First-principles data

Mo₆BiY₁₁Ba₁₈O₅₄ [P1̄, #2] / DFT-r2SCAN / calculated VBM–CBM gap 0.3 eV
Ac2Sn2O7 [Fd-3m] / G0W0 with spin-orbit coupling / calculated VBM–CBM gap 4.3 eV
CsCdAs [P-6m2] / r2SCAN+rVV10 / calculated VBM–CBM gap 0.2 eV
NH4Cu2Mg2Cl7 [Pc] / DFT-r2SCAN / calculated VBM–CBM gap 2.5 eV
Be₃Ba₄SiO₆N₂ [Pmna, #53] / DFT-HSE06 / calculated VBM–CBM gap 4.3 eV
Na2Sr2(O2)3 [C2/m] / HSEsol / calculated VBM–CBM gap 4.5 eV
Hf3Ni3Sb4 [I-43d] / DFT-r2SCAN / calculated VBM–CBM gap 0.7 eV
FeSi7H6 [P-43m] / DFT-r2SCAN / calculated VBM–CBM gap 0.9 eV
yttrium silicide (Y₃Si₂) [Cmmm, #65] / DFT-r2SCAN / calculated VBM–CBM gap 0.0 eV
WV₇Ta₇ZrO₄₀ [P1, #1] / r2SCANh / calculated VBM–CBM gap 3.5 eV
scandium zirconium nitride (ScZr₁₁N₁₆) [Cm, #8] / DFT-r2SCAN / calculated VBM–CBM gap 0.0 eV
AlGeSe [R-3m] / DD-r2SCANH with spin-orbit coupling / calculated VBM–CBM gap 1.5 eV
dysprosium protactinium oxide (DyPaO₄) [I4₁/a, #88] / DFT-HSE06 (remark: 4f levels left out) / calculated VBM–CBM gap 4.8 eV
Ta₄In₄LaBa₇O₂₄ [P4̄2m, #111] / DFT-r2SCAN / calculated VBM–CBM gap 0.0 eV
Mg3ZnTe4 [I-42m] / DFT-HSE06 / calculated VBM–CBM gap 3.0 eV
RbSc3O5 [R32] / DFT-r2SCAN / calculated VBM–CBM gap 4.6 eV
IrSbS [Pca21] / DFT-HSE06 / calculated VBM–CBM gap 1.8 eV
potassium strontium lead chloride (KSr₃Pb₃Cl₁₃) [R3, #146] / G0W0 with spin-orbit coupling / calculated VBM–CBM gap 5.6 eV
gallium aluminum oxide (GaAl₃O₆) [Cm, #8] / DFT-HSE06 / calculated VBM–CBM gap 4.8 eV; vs measured: GaAl3O6 (alloy, R-3c): band gap = 7.88 eV (film, XPS energy-loss onset)
chromium ruthenium chloride (CrRuCl₆) [R3, #146] / r2SCAN+U+rVV10 / calculated VBM–CBM gap 0.6 eV
lithium calcium boride (LiCaB₉) [C2/m, #12] / DFT-r2SCAN / calculated VBM–CBM gap 0.1 eV
bismuth indium sulfide (Bi₂In₄S₉) [P2₁/m, #11] / r2SCAN+rVV10 / calculated VBM–CBM gap 2.0 eV
SrCa3GeSi [Pmn21] / DFT-HSE06 / calculated VBM–CBM gap 0.8 eV
Cd₄Mg₁₁Li₂Ge₂Te₁₈ [C222, #21] / DFT-r2SCAN / calculated VBM–CBM gap 1.5 eV